Calculated properties

Within vdW-DF3-opt2, Ag7Cu (P4/mmm, no. 123) (remark: doubtful: it includes the strain energy of another functional's geometry) is found to have a ΔEf of 0.0 eV per atom.

AgAlSeSO8 (C2/m, no. 12) (C2/m order with 100% unlike pairs) was studied in LDA (remark: doubtful: it includes the strain energy of another functional's geometry), where its ΔE relative to the Cm configuration equals -4.097 meV/atom.

PdCo3Ni4Ge4 (P3m1, no. 156) was studied in MACE-MPA-0 (machine-learned potential), where its bulk modulus K equals 115 GPa.

A free-standing 2D crystal of AmOBr was studied in LDA+U+SOC, where its EA equals 4.3 eV.

Within r2SCAN, NbNiSi3 (Cmmm, no. 65) (-1.6% uniaxial strain along [001]) is found to have a density of states within about 0.2 eV of the Fermi energy of 0.484 states/eV per atom, an energy relative to the unstrained structure of 2.409 meV/atom and a uniaxial stress σ (positive in tension) of -3.253 GPa.

B6NP5 (Pmm2, no. 25) (-1.5% biaxial strain in the (001) plane) was studied in HSE06, where its unit-cell edge length a equals 3.057 angstrom, its unit-cell parameter b equals 9.181 angstrom, its c equals 4.397 angstrom, its volumetric mass density equals 3.145 g/cm^3, its mean nearest-neighbour distance equals 1.814 angstrom and its distance from boron to the closest atom in its first coordination shell equals 1.593 angstrom.

WRu6 (C2/m, no. 12) (on the lattice of WMo6) was studied in r2SCAN, where its mean nearest-neighbour distance equals 2.656 angstrom and its average nearest-neighbor distance at the 8-coordinate Ru site equals 2.752 angstrom.

Co3Ni2Cu2 (C2/m, no. 12) was studied in MACE-MPA-0 (machine-learned potential), where its ΔEf equals 0.1 eV per atom.

α-quartz GeO2 (P3121) (+0.75% uniaxial strain along [1-100]) was studied in PBEsol, where its average volume per atom equals 14 A^3/atom. When unstrained GeO2 (P3121) is measured, the volume is 13.54 Å³/atom (298 K, diffraction).

Within MACE-MPA-0 (machine-learned potential), PtCu3 (Pm-3m, no. 221) is found to have an average volume per atom of 13 A^3/atom.

TiNiAl4 (I212121, no. 24) was studied in r2SCAN, where its ΔEf equals -0.3 eV per atom.

Within Stillinger-Weber (force field), Hg6S2SeTe3 (P3m1) is found to have an average volume per atom of 30 A^3/atom.

Within PBEsol, Y3Ru2Pb (P4/mmm, no. 123) is found to have an average volume per atom of 22 A^3/atom.

Within r2SCAN, La8Sb2Te4SeS (C2/m, no. 12) is found to have an average volume per atom of 33 A^3/atom.

HfSn4S4Se6 (P3m1, no. 156) (+2% biaxial strain in the (0001) plane) was studied in evGW@r²SCAN, where its calculated min. direct gap equals 1.926 eV and its median optical transition energy equals 5.567 eV.

Ca2ZrSnPN3 (Pm, no. 6) was studied in HSE06 (remark: doubtful), where its calculated min. direct gap equals 0.272 eV.

In4AsSb3 (Pmm2) was studied in PBEsol, where its calculated bandgap equals 0.0 eV.

Y3Ni2MnAl3 (P-62m, no. 189) (-0.75% biaxial strain in the (0001) plane) was studied in PBEsol, where its average volume per atom equals 18 A^3/atom.

Within r2SCAN, ordered PbSe0.4Te0.6 (Immm, no. 71) is found to have a calculated min. direct gap of 0.828 eV.

Within LDA, KScSSe (R3m) is found to have a Hill shear modulus of 34.30 GPa, an E_VRH of 85.11 GPa, a single-crystal elastic constant C11 of 105.8 GPa, a single-crystal elastic constant C12 of 29.72 GPa and a single-crystal elastic constant C13 of 31.61 GPa.

Within HSE03, CdMg2ZnS4 (P3m1, no. 156) is found to have a calculated bandgap of 2.8 eV.

Within SevenNet-0 (machine-learned potential), Pb6SnO8 (Fm-3m, no. 225) is found to have a Hill shear modulus of 33.93 GPa, an E_VRH of 89.52 GPa, a single-crystal elastic constant C11 of 138.8 GPa, a single-crystal elastic constant C12 of 54.34 GPa, a single-crystal elastic constant C44 of 29.30 GPa and a νH of 0.319.

Within r²SCAN+D3(BJ), GeAsSe (Pnna, no. 52) (+4.5% uniaxial strain along [100], other dimensions held) is found to have an energy relative to the unstrained structure of 10.82 meV/atom and a uniaxial stress σ (positive in tension) of 3.052 GPa.

Within PBEsol+D3, ordered Mg0.5Zn0.5O (Cm, no. 8) is found to have a calculated min. direct gap of 1.905 eV. Experiment gives Mg0.5Zn0.5O (alloy, P63mc) a band gap of 4.5 eV (film).